First-principles data

Compound; Symmetry; Case; Method; Remark; Highest Γ-point phonon frequency [cm^-1]; observed
S3Se5W4; P3m1; (0001) plane strained biaxially by -1.2%; PET-OMAD-S+D3(BJ) (machine-learned potential); without LO-TO splitting; 426; -
CuPtTi4; P4/mmm; at the lattice parameters of Ti4PtAg; PET-OMat-S (machine-learned potential); without LO-TO splitting; 270; -
α-AuF6O2; -; at 4 GPa; rVV10; without LO-TO splitting; 1664; -
Al2MgSe4; R-3m; -; PET-OMat-S+D3(BJ) (machine-learned potential); without LO-TO splitting; 462; -
AgCu2Ir; Pmmm; -; PBEsol; without LO-TO splitting; 228; -
MgS5Sn4; R-3m; at the lattice parameters of Pb4MgS5; PBEsol; without LO-TO splitting; 253; -
SSeTlY; P-6m2; uniaxial [0001] strain of -2.4%; LC-ωPBE; without LO-TO splitting; 307; -
Cd2S3Zn; P3m1; -; CHGNet 0.3.0 (machine-learned potential); without LO-TO splitting; 281; -
FPdSe2; C2221; -; r²SCAN; without LO-TO splitting; 313; -
iron monoaluminide; Imma; at 4 GPa; HSE06; "doubtful: the cells may differ in a second way, such as a distortion that only some of them made, so their differences needn't come from the stated change; without LO-TO splitting"; 360; -
BBaLaS4; C2/m; -; r²SCAN; without LO-TO splitting; 861; -
Al3Pd2Y; P6/mmm; (10-10) plane strained biaxially by +1.5%; PBEsol; without LO-TO splitting; 455; -
As2SeTe2; R-3m; -; MACE-MPA-0+D3(BJ) (machine-learned potential); without LO-TO splitting; 217; -
CoO2Pd delafossite; -; uniaxial [0001] strain of +1.5%; r²SCAN; without LO-TO splitting; 691; unstrained CoO2Pd (delafossite, R-3m): highest zone-centre phonon = 730 cm⁻¹ (single crystal)
Sc2Se5Sn2; P-3m1; -; LDA; without LO-TO splitting; 268; -
HfNi6Sn; P4/mmm; -; PET-OMat-S (machine-learned potential); without LO-TO splitting; 241; -
manganese hexafluorotitanate; Fm-3m; uniaxial [111] strain of +1%; r²SCAN; without LO-TO splitting; 639; -
Ir5PTi; P4/mmm; at the lattice parameters of TiPt5P; PET-OMat-S (machine-learned potential); without LO-TO splitting; 295; -
Cr3MnTa2; R-3m; -; PBEsol; without LO-TO splitting; 404; -
Cu2OSe; I-42d; -; PET-OMat-S (machine-learned potential); without LO-TO splitting; 441; -
Ti4InN2S; P-6m2; -; SevenNet-l3i5 (machine-learned potential); without LO-TO splitting; 528; -
AtCa2O6Rb; R-3; -; PET-MAD-S 1.6 (machine-learned potential); without LO-TO splitting; 661; -
CdHg2SeTe2; Cm; -; r²SCAN; without LO-TO splitting; 174; -
Cu4Nb; I4/m; -; HSE06; without LO-TO splitting; 239; -